Calculations on Hf3SiO8 (space group C2/m, #12) with PBEsol yield a computed minimum vertical band gap of 2.741 eV.
With HSE06, we obtain for CdZnTe2 (space group P3m1) a computed minimum vertical band gap of 1.700 eV.
Calculations on KCuH2O2 (space group C2) with r²SCAN yield a computed minimum vertical band gap of 2.860 eV.
With WC, we obtain for Tl2HCl (space group P4/mbm, #127) a computed minimum vertical band gap of 1.490 eV.
Calculations on Si (space group C2/m) (-0.8% biaxial strain in the (001) plane) with r²SCAN yield a computed minimum vertical band gap of 0.821 eV. In the lab, unstrained Si (diamond, Fd-3m) shows a smallest direct gap of 3.4 eV (approximate).
Calculations on AlBiO3 (space group R-3c, #167) with HSE06@PBE yield a computed minimum vertical band gap of 3.688 eV.
With HSE06, we obtain for rutile tin dioxide a computed minimum vertical band gap of 2.944 eV. Measurements on SnO2 (P42/mnm) find a band gap of 3.5 eV (n-type electrode).
With HSE06, we obtain for rhombohedral BiFeO3 (space group R3c) (at 10 GPa) a computed minimum vertical band gap of 3.378 eV and a maximum local spin moment of 3.869 μB. When BiFeO3 (rhombohedrally distorted perovskite, R3c) at ambient pressure is measured, the ordered moment is 4.11 μB (single crystal, for Fe).
Calculations on Pb2ZrGeN4 (space group Cm) (-3% biaxial strain in the (100) plane, other dimensions held) with HSE06@PBE yield a computed minimum vertical band gap of 2.771 eV.
Calculations on AlInO3 (space group R3c) (+1.6% biaxial strain in the (0001) plane, other dimensions held) with HSE06@PBE yield a computed minimum vertical band gap of 3.828 eV.
With PBE0@PBE, we obtain for SnSi3C4 (space group P-43m) (-0.5% biaxial strain in the (111) plane) a computed minimum vertical band gap of 3.142 eV.
Calculations on H2HgSnO4 (space group Pmc21) (+2% biaxial strain in the (001) plane, other dimensions held) with PBEsol (remark: doubtful: the gap is so narrow that the bands may be crossed or inverted) yield a computed minimum vertical band gap of 0.090 eV.
Calculations on AlIn5As6 (space group P-4m2, #115) with HSE06 yield a computed minimum vertical band gap of 0.797 eV.
Calculations on MgLa2ZrO6 (space group P21/c) (+1.5% uniaxial strain along [100]) with PBEsol yield a computed minimum vertical band gap of 4.187 eV.
Calculations on InSc4N5 (space group R-3m, #166) ([11-20] axis strained uniaxially by +0.75%) with PBEsol yield a computed minimum vertical band gap of 1.329 eV.
With HSE06@PBE, we obtain for B1 silver bromide a computed minimum vertical band gap of 3.603 eV. Experiment gives AgBr (phase not stated) a smallest direct gap of 4.44 eV (4.2 K, exciton peak plus binding energy, optical absorption).
Calculations on zincblende gallium nitride (space group F-43m, #216) with PBE0@PBE yield a computed minimum vertical band gap of 3.677 eV. Measurements on it find a band gap of 3.23 eV (zincblende, direct, modulated photoreflectance).
Calculations on AgYOSe (space group R3m, #160) (at a pressure of 8 GPa) with PBE yield a computed minimum vertical band gap of 0.896 eV.
With GW (G₀W₀@PBE), we obtain for SiGe (space group P3m1, #156) a computed minimum vertical band gap of 1.329 eV.
Calculations on In3Sc5N8 (space group Pmm2, #25) ([010] axis strained uniaxially by +2.4%) with r²SCAN yield a computed minimum vertical band gap of 1.387 eV.
Calculations on ScGe2GaS5 (space group P3m1, #156) with PBEsol (remark: doubtful: the gap is so narrow that the bands may be crossed or inverted) yield a computed minimum vertical band gap of 0.812 eV.
With PBE0@PBE, we obtain for Y4AsO4Cl (space group P2/m, #10) a computed minimum vertical band gap of 2.698 eV.
With PBEsol, we obtain for Y2ScInN4 (space group R3m) (-4.5% biaxial strain in the (0001) plane, other dimensions held) a computed minimum vertical band gap of 1.056 eV.
With r²SCAN, we obtain for SnSSe (space group P2_1/m, #11) a computed minimum vertical band gap of 1.177 eV.
Calculations on Ca2RuH6 (space group Fm-3m) with GW (G₀W₀@PBE) yield a computed minimum vertical band gap of 3.862 eV.
With HSE06@PBE, we obtain for Cs3BrI2 (space group C2/m, #12) (under biaxial strain of +1% in the (010) plane) a computed minimum vertical band gap of 4.920 eV.
With HSE06@PBE, we obtain for SrLi4Se2I2 (space group P4/mmm, #123) (+4.5% shear deformation between [001] and [100]) a computed minimum vertical band gap of 3.080 eV.
With GFN1-xTB (tight binding), we obtain for GeSi7 (space group Pm) a computed minimum vertical band gap of 0.406 eV.
Calculations on TaVNb2O10 (space group P1) (-4.5% biaxial strain in the (010) plane) with HSEsol yield a computed minimum vertical band gap of 2.942 eV.
Calculations on Sr2GaTaO6 (strontium gallium tantalate) (space group I4/m, #87) (-3% strain along the [001] axis, no transverse cell relaxation) with AM05 yield a computed minimum vertical band gap of 4.202 eV.
With HSE06, we obtain for In2GeSiO7 (space group Cm) a computed minimum vertical band gap of 4.384 eV.
With HSE06@PBE, we obtain for defect chalcopyrite zinc gallium selenide (under biaxial strain of +3% in the (001) plane) a computed minimum vertical band gap of 2.036 eV. In experiments on unstrained ZnGa2Se4 (I-4), the band gap is 2.47 eV (powder, 295 K, diffuse reflectance).